Rb2ZrClI3Br2 (Cm), +2% axial strain in the [001] direction by PBEsol (remark: without LO-TO splitting) => highest zone-center phonon frequency 296 cm-1
Rh2PtCuAl4 (C222) by PBEsol => volume 13.6 Å³/atom
YC2 (Cmmm) by HSE06 (remark: doubtful: the cells may differ in a second way, such as a distortion that only some of them made, so their differences needn't come from the stated change) => volume 10.8 Å³/atom; vs experimental value: YC2 (I4/mmm): volume = 13.95 Å³/atom (diffraction)
Nb4Au (C2/m) by HSE06 => density of states within about 0.2 eV of the Fermi level 0.711 states/eV per atom
Al4GeHfO10 (Amm2), P = 2.5 GPa by HSE06 => lattice constant a 9.814 Å, lattice constant b 3.577 Å, lattice constant c 9.388 Å, density 5.231 g/cm³, mean distance to the nearest neighbour 1.842 Å, shortest distance from Al to its first shell of neighbours 1.787 Å
RbInO2 (R-3m), +3% axial strain in the [0001] direction by PBEsol on HSE06 bands with spin–orbit coupling => electron mobility at 300 K (mean over directions) 130.2 cm²/(V s), electron mobility at 300 K (along the stress) 99.70 cm²/(V s), electron mobility at 300 K (across the stress, on average) 145.4 cm²/(V s)
Ca3SnSe4 (P4/mmm), (001) biaxial strain, ε_∥ = -2.4%, ε_⊥ = 0 by HSEsol => computed band gap 0.35 eV
Sr2CdO3 (I4/mmm) by r2SCAN => formation energy -2.38 eV/atom
B2NP (P3m1) by N12 => volume 8.5 Å³/atom
Mo3In (Pm-3n) by PET-OMat-S (machine-learned potential) => lowest optical phonon at the zone centre (negative if imaginary) 90.90 cm⁻¹
Ag4H3F (I4/mmm) by PBEsol (remark: without LO-TO splitting) => highest zone-center phonon frequency 1714 cm-1
Ag4Al (Immm), at 5 GPa by r2SCAN (remark: without LO-TO splitting) => highest zone-center phonon frequency 234 cm-1
Sr2Mn4PbGe3 (Amm2) by PBEsol => density of states within about 0.2 eV of the Fermi level 0.498 states/eV per atom, spin polarisation near the Fermi level -5.70 %, shear modulus (Hill average) 42.62 GPa, Young's modulus (Hill average) 106.9 GPa, largest spin moment on one atom 2.185 μB, Poisson's ratio (Hill average) 0.254
MgAl2Se4 (I-42m) by HSE06 (remark: doubtful) => hole mass (harmonic mean over directions) 0.942 m_e
Zr4RhGe (I422) by r2SCAN+SOC => density of states within about 0.2 eV of the Fermi level 0.925 states/eV per atom
In5GaS8 (I-4), at 6 GPa by HSE06 => computed band gap 0.00 eV
Sc2AlSi2 (P4/mbm) by PBEsol => phonon-limited resistivity at 300 K 26.8 μΩ cm
Al2SSe2 (Imm2) by PET-MAD-S 1.6+D3(BJ) (machine-learned potential) (remark: without LO-TO splitting) => highest zone-center phonon frequency 495 cm-1
HfAu3S4 (P-43m) by PBEsol => Poisson's ratio (Hill average) 0.299, longitudinal speed of sound in a polycrystal 2.598 km/s, transverse speed of sound in a polycrystal 1.391 km/s, elastic Debye temperature 157.3 K
La4Ag3Zn (P4/mmm) by HSE06 => volume 28.0 Å³/atom
Cs3RbAu2P2 (Pm) by r2SCAN+SOC => mean electron effective mass 0.42 m_e
Ba2SCl2 (P-3m1) by LDA (remark: doubtful) => hole mass (harmonic mean over directions) 2.427 m_e
InAlS3 (R3c) by r2SCAN => hole mass (harmonic mean over directions) 0.692 m_e, shear modulus (Hill average) 41.19 GPa, Young's modulus (Hill average) 107.4 GPa, elastic constant C11 161.0 GPa, elastic constant C12 74.86 GPa
Nb10CoIr (C2/m) by PBEsol => transverse speed of sound in a polycrystal 2.585 km/s, elastic Debye temperature 339.8 K